Within GW (G₀W₀@r²SCAN), Mg3Al2N4 (space group P-3m1) is found to have a calculated band gap of 3.6 eV.
H-phase AlNTi₂ was studied in PBEsol, where its resistivity at 300 K of a square wire 8 nm wide equals 30.1 μΩ cm.
Within r2SCAN, CaCu₂NaO₄ (space group I4/mmm) is found to have a magnetic moment of 0.0 μB per atom.
Within r2SCAN, In2Sn2Bi (space group Cmcm) is found to have a density of 7.73 g/cm³, an energy above competing phases of 153 meV/atom, a cohesive energy of 2.60 eV/atom and a states at Fermi level of 0.49 per eV per atom.
Within r²SCAN+rVV10, cadmium(II) telluride (temperature: 300) is found to have a lattice thermal conductivity in its best direction at 300 K by the Boltzmann equation in r2SCAN of 5.58 W/(m K), a mean lattice thermal conductivity with one isotope of each element at 300 K by the Boltzmann equation in r2SCAN of 5.72 W/(m K), a share of the heat-carrying phonons' scattering that is by four-phonon collisions in r2SCAN with dispersion forces at 300 K of 35 %, a free path beyond which half of the heat is carried at 300 K by the Boltzmann equation in r2SCAN of 158.0 nm, a lattice thermal conductivity along a at 300 K by the Boltzmann equation in r2SCAN of 5.58 W/(m K) and a lattice thermal conductivity along b at 300 K by the Boltzmann equation in r2SCAN of 5.58 W/(m K). Experiment gives CdTe (F-43m) a thermal conductivity of 0.06 W/(cm K), or 6 W/(m K) (300 K).
Within the Boltzmann equation for a metal (r²SCAN, scaled by Ziman's formula, with PBEsol's spin-orbit correction), B₂Mo₄Ta₅ (space group Cmmm) (spin-orbit: if heavy) is found to have a phonon-limited resistivity at 77 K by Ziman's formula in r2SCAN, with any correction for spin-orbit coupling of 1.18 μΩ cm.
ordered KIn₀.₅Ga₀.₅Sn₂ (space group P2₁2₁2₁) was studied in r²SCAN+rVV10, where its shear modulus equals 29 GPa and its Young's modulus equals 69 GPa.
Ga₃HN₃Na (space group P3m1) (temperature: 300) was studied in Boltzmann equation in r²SCAN, where its mean lattice thermal conductivity at 300 K by the Boltzmann equation in r2SCAN equals 30.98 W/(m K), its lattice thermal conductivity in r2SCAN at 300 K in the worst direction equals 2.82 W/(m K), its ratio of the lattice thermal conductivity in r2SCAN at 300 K in the best direction to that in the worst equals 16.0, its mean width of the phonons, as a share of their frequency, in r2SCAN at 300 K equals 0.6 % and its share of the lattice thermal conductivity that is tunnelling between modes at 300 K by the Boltzmann equation in r2SCAN equals 0.53 %.
Cd₂Ni₃O₈ (space group C2/m) (temperature: 600, bands: hse06, carriers: holes, doping: 19) was studied in r²SCAN's bands fitted to HSE06's (with spin-orbit coupling), where its band gap of the bands used, in HSE06 with spin-orbit coupling equals 2.14 eV.
MgNd₂O₃ (space group Immm) (spin-orbit: if heavy) was studied in isotropic Eliashberg theory in r²SCAN, where its superconducting temperature by isotropic Eliashberg theory in r2SCAN, with any correction for spin-orbit coupling equals 0.0 K.
Within r²SCAN, with independent particles, B₃FeW₃ (space group Cmcm) is found to have a film's extinction coefficient k at 193 nm of 2.27, a film's refractive index n at 193 nm of 2.19 and a thickness for an optical density of 3 at 193 nm of 46 nm.
Within PBEsol, the (103) surface of Y2BC2 (space group I4/mmm) is found to have a surface energy of 1.8 J/m².
Within Boltzmann equation in r²SCAN+rVV10, Ga₃NaP₄Sn (space group P3m1) (temperature: 300) is found to have a mean lattice thermal conductivity at 300 K by the Boltzmann equation in r2SCAN of 8.74 W/(m K), a lattice thermal conductivity in r2SCAN with dispersion forces at 300 K in the worst direction of 1.88 W/(m K), a ratio of the lattice thermal conductivity in r2SCAN with dispersion forces at 300 K in the best direction to that in the worst of 6.5, a mean width of the phonons, as a share of their frequency, in r2SCAN with dispersion forces at 300 K of 1.0 % and a share of the lattice thermal conductivity that is tunnelling between modes at 300 K by the Boltzmann equation in r2SCAN of 0.79 %.
Li2Ca(O2)2 (space group C2/m) was studied in r²SCAN+rVV10, where its magnetic moment equals 0.0 μB per atom.
Within r2SCAN, LiPdGa (space group P3m1) is found to have a shear modulus of 29 GPa and a Young's modulus of 80 GPa.
Bi₄Ga₆In₆O₂₁ (space group Cm) was studied in r2SCAN, where its density equals 7.46 g/cm³, its cohesive energy equals 4.36 eV/atom and its states at Fermi level equals 0.049 per eV per atom.
Within r²SCAN+U, O₈W₃(010) (space group Cmmm) is found to have a surface energy of 0.5 J/m².
Within Boltzmann equation in the hybrid HSE06, KMgAlAs2 (space group P2/m) (temperature: 300) is found to have a mean lattice thermal conductivity at 300 K by the Boltzmann equation in HSE06 of 4.34 W/(m K), a lattice thermal conductivity in its worst direction at 300 K by the Boltzmann equation in HSE06 of 1.79 W/(m K), a ratio of the best direction's lattice thermal conductivity to the worst's at 300 K by the Boltzmann equation in HSE06 of 3.61, a mean width of the phonons, as a share of their frequency, at 300 K by the Boltzmann equation in HSE06 of 1.15 % and a share of the lattice thermal conductivity that is tunnelling between modes at 300 K by the Boltzmann equation in HSE06 of 2.87 %.
copper(II) pyrovanadate (space group Pnma) was studied in r²SCAN+U, where its formation energy equals -1.8 eV per atom.
δ1-molybdenum mononitride was studied in PBEsol, where its shear modulus equals 186 GPa and its Young's modulus equals 480 GPa. In the lab, MoN (P63mc) shows a shear modulus of 190 GPa (ultrasonic sound velocities).
Within r2SCAN, Fe₃Ga₂Si₃ (space group P1̄) is found to have a shear modulus of 118 GPa and a Young's modulus of 283 GPa.
Within r2SCAN, Lu₂S₂Sc₂Se₂Te₃(011) (space group P1̄) is found to have a surface energy of 0.2 J/m².
Within DD-r²SCANH with spin-orbit coupling, CuLaO₂ (space group P6₃/mmc) is found to have an excess of the least direct gap over the band gap by DD-r2SCANH of 0.09 eV.
Within r2SCAN, InMoN₂ (space group P3m1) is found to have a density of 7.55 g/cm³, a cohesive energy of 4.67 eV/atom and a states at Fermi level of 0.30 per eV per atom.